Zr₅GaSn₂ [C2/c], Zr_Sn×, 32-atom cell, from the pure elements by MS1 (remark: doubtful: it includes the strain energy of another functional's geometry) → E_f 2.50 eV
AuCu₇Sn₈ [P3̄m1], V_Cu× (site 4 of 4), 48-atom cell by r²SCAN+rVV10 → electronic density of states near the Fermi level (within about 0.4 eV) 0.317 states/eV per atom
PdPt₃Ge₂ [Pmc2₁] by DFT-PBEsol → electronic density of states near the Fermi level (within about 0.4 eV) 0.199 states/eV per atom
PtPdSe₂S₂ [C2/m] by r²SCAN+D3(BJ) → average bond length from S to its 3 closest atoms 2.387 Å, average bond length from Se to its 3 closest atoms 2.502 Å
HfNiSi2 [P4/nmm] by DFT-PBEsol → bulk modulus 150 GPa
In3Ga4P5As2 [R3m] by r²SCANh → computed largest spacing between adjacent energy levels near the Fermi level 1.203 eV, computed energy of the lowest unoccupied state relative to the highest occupied state 1.203 eV
Ga₄N₃P [R3m], V_Ga× (site 2 of 4), 32-atom cell by DFT-PBEsol → electronic density of states near the Fermi level (within about 0.4 eV) 0.200 states/eV per atom
GaB₂P₂Sb (112̄0) surface [P3m1], 5.4 Å film by HSEsol → workfunction 5.23 eV
alpha-niobium hemicarbide (010) surface [Pnma], 9.2 Å film by DFT-PBEsol → electronic density of states near the Fermi level (within about 0.2 eV) 0.590 states/eV per atom
cesium strontium trifluoride (CsSrF₃) [R3̄c], Liᵢ×, 30-atom cell by r²SCAN+D3(BJ) → computed largest spacing between adjacent energy levels near the Fermi level 6.629 eV, computed energy of the lowest unoccupied state relative to the highest occupied state 0.000 eV
NiSO4 [Cmcm] by DFT-r2SCAN (remark: not the ground state) → lattice parameter a 5.164 Å, lattice parameter b 7.850 Å, length of lattice vector c 6.294 Å [observed: a = 5.155, b = 7.842, c = 6.338 Å (diffraction, on the paper's own axes)]
AgBi2Se3Cl [P21/m], (010) surface, 8.2 Å film by DFT-HSE06 → ionization potential 5.63 eV
RuCl₂Br [Cc], V_Ru×, 32-atom cell by rVV10 → electronic density of states near the Fermi level (within about 0.4 eV) 0.806 states/eV per atom
TiWCu (100) surface [P4/nmm], 7.8 Å film by DFT-PBEsol → workfunction 3.93 eV
SnTeS₄ [P2/m], 2D form, 4 layers by DFT (LDA) → E_vac − E_CBM 5.42 eV
MnGa₂S₂Se₂ [C2], Pb_Ga (site 1 of 2), 1 in 10 by DFT-PBEsol (remark: doubtful) → computed largest spacing between adjacent energy levels near the Fermi level 0.354 eV